Simulation summary

In3PAs2 (I-4m2) / PBE (remark: without LO-TO splitting) / highest zone-center phonon frequency: 285 cm-1
Mg2ZnSe2Te (Immm) / PET-OMat-S (machine-learned potential) / volume: 22.3 Å³/atom
Mn2Fe2N (Cmmm), -1.5% uniaxial strain parallel to [001] / PBEsol / longest distance from Mn to its first shell of neighbours: 1.933 Å / mean transverse strain: 0.343 %
B5P3As2 (R3m) / SCAN / volume: 12.4 Å³/atom
alpha-germanium telluride (R3m) / RPBE / volume: 29.6 Å³/atom; vs experiment: GeTe (Fm-3m): volume = 26.81 Å³/atom (diffraction)
Hf7NbC4 (R3m) / r²SCAN / density of states within about 0.4 eV of the Fermi level: 0.396 states/eV per atom
Nb2BO (R-3m) / MACE-MPA-0 (machine-learned potential) (remark: without LO-TO splitting) / highest zone-center phonon frequency: 507 cm-1
InSb3Se6, freestanding sheet / PBEsol (remark: doubtful) / ionization energy: 5.25 eV
ordered CdSe0.25S0.25Te0.5 (Pm) / r²SCAN / mean electron effective mass: 0.10 m_e
ordered Sc0.5In0.25Ga0.25N (P2_1/m) / PBEsol / lattice constant a: 5.449 Å / lattice constant b: 3.153 Å / lattice constant c: 10.46 Å / density: 6.183 g/cm³ / mean distance to the nearest neighbour: 2.194 Å / β of the conventional cell: 98.95 °
BaPbHf2O6 (Amm2) / PBEsol+U / mean electron effective mass: 0.98 m_e
ordered Ge0.5Si0.5O2 (P-6m2), at 2 gigapascals / PBEsol / volume: 19.1 Å³/atom
Ba3HfTi2O9 (Amm2) / PBE / volume: 13.7 Å³/atom
LaRhSn (P-62m) / PBEsol / density of states within about 0.2 eV of the Fermi level: 0.690 states/eV per atom
SnHgSTe (Pmm2), keeping the PbHgSTe lattice / PBEsol / density of states within about 0.2 eV of the Fermi level: 0.161 states/eV per atom / mean Fermi velocity: 5.239 10⁵ m/s
Co2Ni3Cu3 (P4mm), (110) in-plane biaxial strain of +2% / PBEsol / volume: 10.8 Å³/atom
ordered AlP0.5As0.5 (P3m1), (0001) in-plane biaxial strain of +0.75% / PBEsol / lowest optical phonon at the zone centre (negative if imaginary): 49.00 cm⁻¹ / mean electronic relative permittivity: 8.941 / long-wavelength refractive index (mean over directions): 2.990 / birefringence (extraordinary less ordinary index): -0.017
V3SbF12 (Im-3m) / PBE+U / lattice constant a: 8.132 Å
Co2IrAl (Immm) / PET-OMat-S (machine-learned potential) (remark: without LO-TO splitting) / highest zone-center phonon frequency: 370 cm-1
Al4C2Ge (R3m), at 6 gigapascals / PBE / change in volume: -5.484 %
Ag3Cu2Cl5 (C2/m), (010) in-plane biaxial strain of -3% / PBEsol / longest distance from Cl to its first shell of neighbours: 2.719 Å
low-cristobalite gallium phosphate, -1.6% uniaxial strain parallel to [010] / PBEsol / mean electron effective mass: 0.54 m_e
rhombohedral potassium niobate (R3m), biaxially strained by +1.6% in the (0001) plane, cell otherwise fixed / PET-OMAD-S (machine-learned potential) / lowest optical phonon at the zone centre (negative if imaginary): 158.6 cm⁻¹
ScZrGa2 (Pmmm), (001) in-plane biaxial strain of +2% / PBEsol / volume: 18.4 Å³/atom